Calculated properties

With LDA, we obtain for Sn2NiCu2Ag3 (Pmm2) (biaxial ε∥ = -1.5%, (010) plane) a volume of 15 Å³ per atom. Calculations on MnBaF4 (Cmc2_1) with PBE+U yield a volume of 17 Å³ per atom. When MnBaF4 (Cmc21) is measured, the volume is 15.93 Å³/atom (255 K, diffraction). With PBE+D3(BJ), we obtain for Sn2CGe (P-4m2) a volume of 22 Å³ per atom. With PBEsol, we obtain for CdAgMg2 (Fm-3m) (pressure: 4 GPa) a lattice constant a of 6.589 Å, a density of 6.244 g/cm³, a mean distance to the nearest neighbour of 2.853 Å, a shortest distance from Cd to its first shell of neighbours of 2.853 Å, a longest distance from Cd to its first shell of neighbours of 2.853 Å and a change in volume of -5.457 %. Calculations on Y2InGaO6 (P-6m2) (+1% uniaxial strain along [1-100]) with PBEsol yield a hole mass (harmonic mean over directions) of 1.141 m_e, an energy relative to the unstrained cell of 0.577 meV/atom and a uniaxial stress, positive in tension of 1.508 GPa. With r²SCAN, we obtain for AuAg3 (Cmmm) (remark: doubtful: it includes the strain energy of another functional's geometry) an energy of formation of 0.0 eV per atom. With PBEsol, we obtain for TiZrHf2O8 (C222) (biaxial ε∥ = +1.5%, (001) plane) (remark: doubtful) a hole mass (harmonic mean over directions) of 2.247 m_e. With PBE, we obtain for CrBaSb2 (I4/mmm) a lattice constant a of 4.408 Å, a lattice constant c of 25.07 Å, a density of 5.902 g/cm³, a mean distance to the nearest neighbour of 3.043 Å, a shortest distance from Sb to its first shell of neighbours of 2.748 Å and a longest distance from Sb to its first shell of neighbours of 3.117 Å. Calculations on Co2PBr (P3m1) with rev-vdW-DF2 yield a volume of 18 Å³ per atom. Calculations on Sn2In2Ag (I4mm) (biaxial ε∥ = -1.5%, (001) plane) with r²SCAN (remark: doubtful: this method may have relaxed the cell to another structure than the given one) yield a density of states within about 0.2 eV of the Fermi level of 0.419 states/eV per atom, an energy relative to the unstrained cell of -0.731 meV/atom and a mean in-plane stress, positive in tension of -0.182 GPa. With GFN1-xTB (tight binding), we obtain for an isolated sheet of ordered W0.5Mo0.5Se2 (in-plane strain: +1%, biaxial) a theoretical band gap of 1.5 eV. With r2SCAN+D4, we obtain for ordered CuS0.8Te0.2 (Cm) (remark: doubtful: it includes the strain energy of another functional's geometry) an energy of formation of -0.3 eV per atom. Calculations on AlCuO2 (R-3m) with PBEsol (remark: without LO-TO splitting) yield a top optical phonon of 610 cm⁻¹. Experimentally, it has a highest zone-centre phonon of 773 cm⁻¹ (delafossite 3R, powder, 300 K, Raman spectroscopy). With PBE, we obtain for AlGa5N6 (Cm) a mean electron mass of 0.20 electron masses. With PBE, we obtain for ZnSiN2 (P21/c) (-1.5% biaxial strain in the (001) plane) a lattice constant a of 5.293 Å, a lattice constant b of 6.178 Å, a lattice constant c of 5.362 Å, a density of 4.606 g/cm³, a mean distance to the nearest neighbour of 1.811 Å and a shortest distance from Zn to its first shell of neighbours of 1.968 Å. Calculations on Al5LiS8 (F-43m) with PET-OMat-S+D3(BJ) (machine-learned potential) yield a shear modulus (Hill average) of 43.70 GPa, a Young's modulus (Hill average) of 111.7 GPa, an elastic constant C11 of 114.7 GPa, an elastic constant C12 of 68.77 GPa, an elastic constant C44 of 67.16 GPa and a Poisson's ratio (Hill average) of 0.279.